First-principles data

MgZn3O4 (P3m1), Al substituting for Zn (site 2 of 3), under -2% of biaxial strain in the (0001) plane, 1 in 12 / GGA-PBEsol / calculated largest spacing between adjacent energy levels near the Fermi level 1.136 eV / calculated HOMO-LUMO gap 0.000 eV [observed: Mg0.25Zn0.75O (alloy, wurtzite, P63mc): band gap 3.8 eV (film, 300 K, optical absorption)]